monoclinic GeSiSn (C2/m) by MACE-MPA-0+D3(BJ) (machine-learned potential) -> volume 25.1 Å³/atom
K2NaCl3 (P-3m1), Hg substituting for Na, 1 in 4 by GGA-PBE -> unit-cell parameter a 4.385 Å, c lattice constant 10.71 Å, average distance from the dopant site to its 6 nearest neighbors 3.078 Å, relative change in mean atomic volume 2.148 %
Li2PdO2 (Immm), (010) surface, 3.8 Å film by r2SCAN meta-GGA -> electron affinity (EA) 2.18 eV
3R-MoS2, isolated sheet, number of layers: 1 by HSE06@PBE (remark: doubtful: the step to a band edge, which was taken from another method's bands, may not hold here) -> E_vac − E_VBM 6.13 eV; vs observed: MoS2 (2H monolayer, P63/mmc): ionisation energy 6.02 eV (monolayer, UPS)
δ-MoN (P63mc) by r2SCAN meta-GGA -> average DOS within approximately ±0.4 eV of the Fermi level 0.381 states/eV per atom
zinc-blende InAs (F-43m), (110) surface, 4.3 Å film by HSE06 hybrid DFT -> electron affinity (EA) 3.30 eV; vs observed: electron affinity 4.9 eV (single crystal, (110) face, photoelectric threshold minus gap)
vaesite (NiS2), (0 0 1) face, 5.5 Å slab by GGA-PBEsol -> average DOS within approximately ±0.2 eV of the Fermi level 0.504 states/eV per atom
orthorhombic intermetallic Cu2HgZn (Pmmm) by PET-MAD-S 1.6 (machine-learned potential) -> K_0 105 GPa
Ni3Sn3Bi (Cm) by MACE-MPA-0 (machine-learned potential) -> ΔE_f -0.17 eV per atom
chalcopyrite As2SiZn, Bi_Si, substitution level 1/8 by r2SCAN meta-GGA -> computed largest E_g near the Fermi energy 0.255 eV, computed energy gap between occupied and unoccupied states 0.000 eV; vs observed: undoped As2SiZn (I-42d): band gap 1.7 eV
ScIn3Te4, (100) film, about 8 Å thick by PW91 -> electron affinity (EA) 4.42 eV
anatase-type O2Zr, (1 0 0) face, 4.0 Å slab by HSE06@PBE -> computed band gap 5.97 eV; vs observed: bulk O2Zr (P21/c): band gap 5.5 eV